{"compound": "Pb2CaB6O12", "space_group": "R-3", "method": "mBEEF", "formation enthalpy [eV per atom]": -2.52}
{"compound": "titanium monoantimonide", "space_group": "P213", "measured": "TiSb (P63/mmc): formation enthalpy -0.656 eV per atom (give or take 0.025, at 298 K, by direct synthesis calorimetry)", "method": "PBEsol+SOC", "remark": "doubtful: it includes the strain energy of another functional's geometry", "formation enthalpy [eV per atom]": -0.56}
{"compound": "As2 Ca3 N2 Sr1 Zn2", "space_group": "Pm", "method": "HSE06", "formation enthalpy [eV per atom]": -0.92}
{"compound": "Ag1 Li1 P2 Sr2", "space_group": "Amm2", "method": "PET-OMat-S (machine-learned potential)", "formation enthalpy [eV per atom]": -0.88}
{"compound": "Pd1 Pt7 Sn1", "space_group": "Imm2", "method": "SCAN+rVV10", "formation enthalpy [eV per atom]": -0.18}
{"compound": "Ir3PtAl4", "space_group": "P2/m", "method": "LDA", "remark": "doubtful: it includes the strain energy of another functional's geometry", "formation enthalpy [eV per atom]": -0.81}
{"compound": "Ba1 Cu2 Mg1 P2", "space_group": "P-3m1", "method": "r2SCAN", "formation enthalpy [eV per atom]": -0.70}
{"compound": "Sc3CoPt2", "space_group": "P4/mmm", "method": "PBEsol", "formation enthalpy [eV per atom]": -0.92}